Simulation summary

GeSe in Imm2, (010) surface, 15.8 Å film by optB88-vdW -> theoretical direct gap Eg,dir 1.066 eV [measured: bulk GeSe (Pnma): smallest direct gap 1.15 eV (single crystal, room-temperature absorption)]
In4AlN2As3 in R3m, (11-20)-oriented surface, 3.9 Å film by DFT-HSE06 -> theoretical direct gap Eg,dir 2.447 eV